First-principles data

When undoped Sr2SnO4 (Cmce) is measured, the optical gap is 4.6 eV (roughly, at an unstated temperature, by optical absorption). According to r²SCAN, Sr-site In (InSr) in orthorhombic strontium tin oxide (Sr2SnO4) (space group Cmce, orthorhombic) (substitution level 1/8) has a computed widest gap near the Fermi level of 1.535 eV and a computed gap between filled and empty levels of 0.438 eV.
According to HSE06, Ga-site Al (AlGa) (site 2 of 5) in triclinic In3Ga5As7Sb (space group P1, triclinic) (substitution level 1/10) has a computed widest gap near the Fermi level of 0.314 eV and a computed gap between filled and empty levels of 0.314 eV.
Experimentally, undoped CdS (P63mc) has a band gap of 2.42 eV. At the BEEF-vdW level, Cd-site Fe (FeCd) in hexagonal CdS (substitution level 1/18) shows a computed widest gap near the Fermi level of 1.006 eV and a computed gap between filled and empty levels of 0.000 eV.
According to BLYP, O-site Cl (ClO) (site 1 of 3) in monoclinic yttrium gallium oxide (YGaO3) (space group C2/c, monoclinic) (substitution level 1/24) has a computed widest gap near the Fermi level of 2.401 eV and a computed gap between filled and empty levels of 0.069 eV.